Simulation summary

Task: estimate the r2SCAN-L result for MgPd2Sb [Fm-3m, #225].
Answer: calculated band gap 0.00 eV

Task: estimate the HSE06 result for scandium dioxide [P-1, #2] (under uniaxial strain of +3% in the [001] direction, other dimensions fixed).
Answer: density of states within about 0.2 eV of the Fermi level 0.115 states/eV per atom, energy relative to the unstrained cell 6.707 meV/atom and uniaxial stress, positive in tension 6.279 GPa

Task: estimate the SCAN result for CuIn [P6/mmm, #191].
Answer: volume 18.1 Å³/atom

Q: What does SOGGA11-X give for GaAl2P3 [I-4m2, #119] (under uniaxial strain of +2.4% in the [001] direction, other dimensions fixed) (remark: doubtful: the pseudopotential, basis or grid may have caused an error)?
A: The calculated band gap is 4.08 eV.

Task: estimate the LDA result for Ca2LaS3 [P-3m1, #164].
Answer: density of states within about 0.2 eV of the Fermi level 0.259 states/eV per atom

Task: estimate the GGA-PBEsol result for La2AgAu3Si4 [C222].
Answer: formation energy -0.68 eV/atom

Q: What does HSEsol give for Pd4ZnCuAl2 [Cmmm, #65]?
A: The volume is 13.5 Å³/atom.

Q: What does SevenNet-l3i5+D3(BJ) (machine-learned potential) give for alpha-As2Te3 [C2/m] (-3% uniaxial strain along [001])?
A: The lowest optical phonon at the zone centre (negative if imaginary) is 36.88 cm⁻¹.

Task: estimate the HSE06 result for Sr2Ag3In [Cm, #8].
Answer: volume 27.5 Å³/atom

Task: estimate the LDA (VWN) result for LiZrRuP [F-43m, #216].
Answer: calculated band gap 0.95 eV

Q: What does HSE06 give for GeSb2Se2Te2 [R-3m, #166] ((10-10) in-plane biaxial strain of -1%)?
A: The energy relative to the unstrained cell is 2.131 meV/atom and the mean in-plane stress, positive in tension is -1.088 GPa.

Q: What does GGA-PBEsol give for Pd2AgCu3 [P4/mmm]?
A: The density of states within about 0.2 eV of the Fermi level is 0.249 states/eV per atom, the shear modulus (Hill average) is 47.03 GPa, the Young's modulus (Hill average) is 129.0 GPa, the elastic constant C11 is 181.1 GPa, the elastic constant C12 is 163.4 GPa and the elastic constant C13 is 155.4 GPa.

Q: What does r²SCAN give for KIrS2 [R3m]?
A: The volume is 20.2 Å³/atom.

Q: What does PET-OMat-S (machine-learned potential) give for tetragonal silver indium selenide?
A: The volume is 29.0 Å³/atom.
As measured, it has a volume of 27.00 Å³/atom (diffraction).

Q: What does r²SCAN give for IrIn2 [C2/m, #12] ((001) in-plane biaxial strain of +4.5%)?
A: The volume is 20.9 Å³/atom.

Q: What does HLE17 give for Mg3NSb [Pm-3m]?
A: The calculated smallest direct gap is 1.453 eV.
Experimentally, Mg3NSb (Pm-3m) has a smallest direct gap of 1.3 eV (film, 295 K, optical absorption onset).